## MoTlOCl4 in No. 5
vdW-DF-C09 results
volume: 22 Å³ per atom

## half-Heusler LuNiSb, at 8 GPa
PBEsol results
volume: 18 Å³ per atom
experimental value: LuNiSb (F-43m) at ambient pressure: volume 20.04 Å³/atom (diffraction)

## calcium peroxide in No. 63, on the lattice of SrO2
PBEsol results
remark: without LO-TO splitting
highest-frequency Γ mode without LO–TO splitting: 864 1/cm

## Sn2Ge5C in No. 35, +1.6% biaxial strain in the (100) plane
r2SCAN results
cell length a: 7.831 Å
cell length b: 8.127 Å
c lattice constant: 5.758 Å
crystallographic density Dx: 5.551 g/cm3
mean nearest-neighbour (NN) spacing: 2.313 Å
shortest Ge–X distance (X in the first shell): 2.136 Å